Calculated properties

When MoSSe (Janus 1H monolayer, P3m1) is measured, the optical gap is 1.75 eV (monolayer, 77 K, photoluminescence).
Q: What does LDA give for hexagonal MoSSe (space group P-6m2) (+0.75% biaxial strain in the (0001) plane)?
A: The calculated bandgap energy is 0.54 eV.

In the lab, unstrained ZnO (P63mc) shows a volume of 11.90 Å³/atom (293 K, diffraction).
Task: estimate the WC result for B3 zinc oxide (-1.5% biaxial strain in the (110) plane).
Answer: V/N 11.6 Å3/atom

Q: What does PBE give for Tb5Co2C6 (space group R-3m)?
A: The ΔHf is 0.41 eV atom⁻¹.

Task: estimate the MACE-MPA-0 (machine-learned potential) result for Pd6GeSi2 (space group P-62m).
Answer: Hill-averaged shear modulus GH 42.68 GPa, modulus of elasticity (Hill average) 118.0 GPa, elastic stiffness coefficient c11 222.1 GPa, elastic stiffness coefficient c12 154.7 GPa, elastic stiffness coefficient c13 151.5 GPa and elastic stiffness coefficient c33 167.7 GPa

Task: estimate the PET-OMat-S (machine-learned potential) result for monoclinic HfSnS2Se2 (space group C2).
Answer: incompressibility 9 GPa

Experiment gives GaAlO3 (alloy, R-3c) a band gap of 6.45 eV (film, XPS energy-loss onset).
Task: estimate the PBE0@PBE result for monoclinic GaAlO3 (space group C2/m) (-2% biaxial strain in the (001) plane).
Answer: calculated direct band gap 6.444 eV

Q: What does rev-vdW-DF2 give for Ge4S2SeTe (space group Pm) (+2% uniaxial strain along [100], other dimensions held)?
A: The mean distance to the closest neighbouring atom is 2.507 Å, the minimum first-shell coordination distance d_min of Se is 2.602 Å and the distance from Se to its farthest first-shell neighbor is 2.617 Å.

Q: What does r²SCAN+D3(BJ) give for rhombohedral ordered Rb0.5Na0.5F (space group R-3m)?
A: The V/N is 16.4 Å3/atom.

Q: What does PBEsol give for PbSi3C4 (space group P-43m)?
A: The D_calc is 5.895 g/cm3, the mean distance to the closest neighbouring atom is 1.956 Å and the a is 4.573 Å.

Task: estimate the PBEsol result for cubic CuAlCr4S8 (space group F-43m) (+2% biaxial strain in the (111) plane, other dimensions held) (remark: doubtful).
Answer: density of states within about 0.4 eV of the Fermi energy 0.106 states/eV per atom and spin polarization near the Fermi level 34.13 %

Q: What does r²SCAN+rVV10 give for monoclinic Mn2IrPd (space group C2/m)?
A: The density of states within about 0.4 eV of the Fermi energy is 0.657 states/eV per atom and the maximum site-projected spin moment is 3.674 μ_B.

Q: What does r²SCAN+rVV10 give for monoclinic Y2TiSiO7 (space group Cm)?
A: The electron effective mass is 2.97 m₀.

Q: What does SevenNet-l3i5 (machine-learned potential) give for HfGeO4 (space group P-4m2) (remark: without LO-TO splitting)?
A: The ω_max(Γ) is 726 1/cm.

Q: What does SCAN give for orthorhombic ZnGeO2 (space group Cmc21) (remark: doubtful: it includes the strain energy of another functional's geometry)?
A: The ΔHf is -1.31 eV atom⁻¹.

Q: What does GW (G0W0@PBE) give for rhombohedral NaAuBr2 (space group R-3m)?
A: The calculated direct band gap is 2.173 eV.

Task: estimate the LDA result for Zr2NiZnAl2 (space group C2/m) (-3% biaxial strain in the (001) plane).
Answer: density of states within about 0.2 eV of the Fermi energy 0.644 states/eV per atom

Q: What does PET-OMAD-S (machine-learned potential) give for Mo3AlC2 (space group P63/mmc) (-1.2% biaxial strain in the (0001) plane)?
A: The V/N is 12.0 Å3/atom.

Task: estimate the PBE result for rhombohedral ordered Sc0.5Al0.5N (space group R-3m).
Answer: electron effective mass 0.37 m₀

Task: estimate the rev-vdW-DF2 result for orthorhombic AlBN2 (space group Pmmn) (at 6 GPa).
Answer: V/N 8.7 Å3/atom

Task: estimate the PBE+D3(BJ) result for VNbSe4 (space group P-6m2).
Answer: V/N 20.2 Å3/atom

Measurements on PbTe (Fm-3m) find a shear modulus of 22 GPa (cubic, polycrystal, 293 K), a Young's modulus of 58 GPa, a C11 of 105.3 GPa (altaite, 298 K), a C12 of 7.64 GPa (altaite, 298 K), a C44 of 13.22 GPa (single crystal, 300 K) and a Poisson's ratio of 0.256 (isotropic average of measured elastic constants).
Q: What does PET-OMat-S (machine-learned potential) give for rock-salt PbTe (space group Fm-3m)?
A: The Hill-averaged shear modulus GH is 17.64 GPa, the modulus of elasticity (Hill average) is 45.69 GPa, the elastic stiffness coefficient c11 is 89.98 GPa, the elastic stiffness coefficient c12 is 10.73 GPa, the elastic stiffness coefficient c44 is 9.54 GPa and the Poisson's ratio (Voigt–Reuss–Hill average) is 0.295.

Task: estimate the MACE-MPA-0 (machine-learned potential) result for PdPtGe2 (space group P4mm).
Answer: Hill-averaged shear modulus GH 35.79 GPa, modulus of elasticity (Hill average) 98.15 GPa and Poisson's ratio (Voigt–Reuss–Hill average) 0.371

Task: estimate the r2SCAN result for YSc2In2N5 (space group R-3m).
Answer: calculated direct band gap 2.250 eV

Q: What does PBE give for tetragonal Co3Cu3Cd2N2 (space group P-4m2) (+2.4% biaxial strain in the (001) plane, other dimensions held)?
A: The mean distance to the closest neighbouring atom is 2.130 Å, the minimum first-shell coordination distance d_min of Co is 1.900 Å and the distance from Co to its farthest first-shell neighbor is 1.996 Å.

Q: What does PBE+D3 give for 1T-tin diselenide (space group P-3m1) (+4.5% shear strain between [1-100] and [11-20])?
A: The strain-induced change in total energy is 6.276 meV per atom and the shear stress is 1.661 GPa.

Task: estimate the rev-vdW-DF2 result for tetragonal ordered HgSe0.2Te0.8 (space group I4/mmm).
Answer: incompressibility 49 GPa

Q: What does PBEsol give for naquite (iron monosilicide)?
A: The V/N is 10.7 Å3/atom.

Task: estimate the PBEsol result for anatase hafnium oxide (space group I41/amd) (at 9 GPa).
Answer: enthalpy difference with respect to the cubic fluorite structure 151.8 meV per atom

Task: estimate the PET-OMat-S+D3(BJ) (machine-learned potential) result for In4Ga2P3As3 (space group Cm).
Answer: lowest optical phonon frequency at Γ (imaginary shown as negative) 39.43 1/cm

Task: estimate the rev-vdW-DF2 result for CrS2 (space group P-3m1) (+1.6% biaxial strain in the (0001) plane).
Answer: perpendicular strain ε⊥ along the (0001) normal -1.292 %

Task: estimate the r2SCAN result for tetragonal Ba2RuSnO6 (space group P4/mmm) (remark: doubtful).
Answer: magnetic moment 0.20 Bohr magnetons per atom

Task: estimate the PBE+U result for rhombohedral GdIn3Ga6Al (space group R-3c).
Answer: ΔHf -0.02 eV atom⁻¹